- SrPdH2 [R-3m]: BEEF-vdW bulk modulus 33 GPa
- LiPd2Sn [Fm-3m], on the lattice of ZrPd2Sn: LAK electronic density of states near the Fermi level (within about 0.2 eV) 0.445 states/eV per atom, average Fermi velocity 8.230 10⁵ m/s
- Mo2 S5 Se1 Sn1 [Cm], (001)-plane biaxial strain: -2%: r2SCAN+rVV10 lowest Γ-point phonon frequency excluding acoustic modes (imaginary reported as negative) 79.12 cm^-1
- Al1 Bi1 Cd2 O6 [R3]: MACE-MPA-0 (machine-learned potential) lowest Γ-point phonon frequency excluding acoustic modes (imaginary reported as negative) 88.65 cm^-1
- Mo1 Rh6 Ta1 [P6̄m2]: MS1 heat of formation -0.46 eV/atom
- O2 Si1 [P2₁], 8 GPa: r2SCAN static εr 4.4; vs experimental value: O2 Si1 (amorphous, vitreous silica) at ambient pressure: static permittivity = 3.8 (293 K)
- Al1 Cu6 Ga2 Mg3 [C2/m]: LDA electronic density of states near the Fermi level (within about 0.4 eV) 0.246 states/eV per atom, ΔH_mix relative to MgCu₂Ga (P4/mmm) and MgCu₂Al (P4/mmm) 5.090 meV atom⁻¹
- Nb2Pd3 [Immm]: HSE06 lowest Γ-point phonon frequency excluding acoustic modes (imaginary reported as negative) 87.66 cm^-1
- Al1 Ga1 Se5 [I4̄]: LDA heat of formation -0.48 eV/atom
- ordered Ti₀.₂₅Zr₀.₇₅N [Pmmm]: LDA calculated electronic band gap 0.00 eV
- Al1 N2 Y1 [C2/m]: r2SCAN orientationally averaged effective hole mass (harmonic average) 1.050 m₀, polycrystalline shear modulus in the Voigt-Reuss-Hill approximation 62.46 GPa, polycrystalline Young's modulus (Hill) 161.6 GPa, Voigt-Reuss-Hill Poisson ratio ν_VRH 0.294, polycrystalline P-wave velocity 7.072 km/s
- Mg1 O6 Sr1 W1 Y1 [Cm], lattice parameters set to CaMgYWO₆ values: PBEsol (remark: without LO-TO splitting) maximum zone-center phonon frequency (no LO-TO splitting) 792 cm^-1
- Lu3 S2 Te1 [P3̄m1], lattice parameters set to La₃TeS₂ values: LDA electronic density of states near the Fermi level (within about 0.2 eV) 0.680 states/eV per atom
- Au4 Bi3 Ca4 Sb1 [P4̄3m]: vdW-DF-cx heat of formation -0.73 eV/atom
- Ir1 Ru1 Se6 Sr1 [P312]: HSE06 heat of formation -0.56 eV/atom
- PdPtTe10 [P-1]: HSE06 calculated electronic band gap 0.00 eV
- ordered Hg₀.₄Zn₀.₆S₀.₄Te₀.₆ [R3m], (101̄0)-plane biaxial strain: -1%: r2SCAN calculated electronic band gap 0.00 eV
- Fr2Ag3Cl5 [C2/m], on the lattice of Fr2Na3Cl5: HSE06 calculated lowest direct bandgap 3.652 eV
- K1 N3 [R3̄m]: PBEsol electron effective mass 1.09 m₀
- HfSn3S3Se5 [P3m1]: HSE06+D3(BJ) calculated electronic band gap 1.09 eV
- MgHg4STe4 [I-4m2], +0.75% biaxial strain in the (001) plane: MACE-MPA-0 (machine-learned potential) lowest Γ-point phonon frequency excluding acoustic modes (imaginary reported as negative) 20.85 cm^-1
- Cs2ThBr3Cl2I [Fmm2]: r2SCAN orientationally averaged effective hole mass (harmonic average) 1.133 m₀, maximum phonon frequency at Γ (simulation cell) 272.6 cm^-1
- NaGeCl3 [R3c]: PBEsol heat of formation -1.25 eV/atom
- O2 Sn1 [P1]: PBEsol cell volume per atom 26.9 Å^3/atom; vs experimental value: O2 Sn1 (P42/mnm): volume = 11.91 Å³/atom (diffraction)
- 1T-PtS₂ [P3̄m1]: HSE06+D3(BJ) (remark: doubtful: it relaxed to a cell whose proportions differ from the given one's by over 8%) calculated electronic band gap 0.58 eV; vs experimental value: band gap = 0.95 eV
- BaSrPt2Ge6 [Amm2]: PBEsol heat of formation -0.69 eV/atom
- Ba1 F6 Si1 [Fm3̄m], (001)-plane biaxial strain: +4.5%: PBEsol (remark: without LO-TO splitting) maximum zone-center phonon frequency (no LO-TO splitting) 679 cm^-1
- ordered Mg₀.₈Zn₀.₂S [R3m]: SevenNet-l3i5 (machine-learned potential) (remark: without LO-TO splitting) maximum zone-center phonon frequency (no LO-TO splitting) 401 cm^-1
- C1 Hf2 N3 V2 [P4/mmm]: r2SCAN+SOC (remark: doubtful) magnetization M 0.39 Bohr magnetons per atom
- Ag10 Au1 Pt1 [Fmmm], (100)-plane biaxial strain: +3%: r2SCAN+SOC calculated electronic band gap 0.00 eV
- Mg1 O4 Ru1 [Pnc2], (001)-plane biaxial strain: +0.8%: LDA cell volume per atom 10.2 Å^3/atom
- Al1 Fe2 Si1 [P4/mmm], -3.6% (100) biaxial strain, out-of-plane dimension fixed: HSE06 electronic density of states near the Fermi level (within about 0.2 eV) 0.250 states/eV per atom, average Fermi velocity 6.482 10⁵ m/s, strain energy 55.49 meV atom⁻¹, average in-plane stress (tensile positive) -25.38 GPa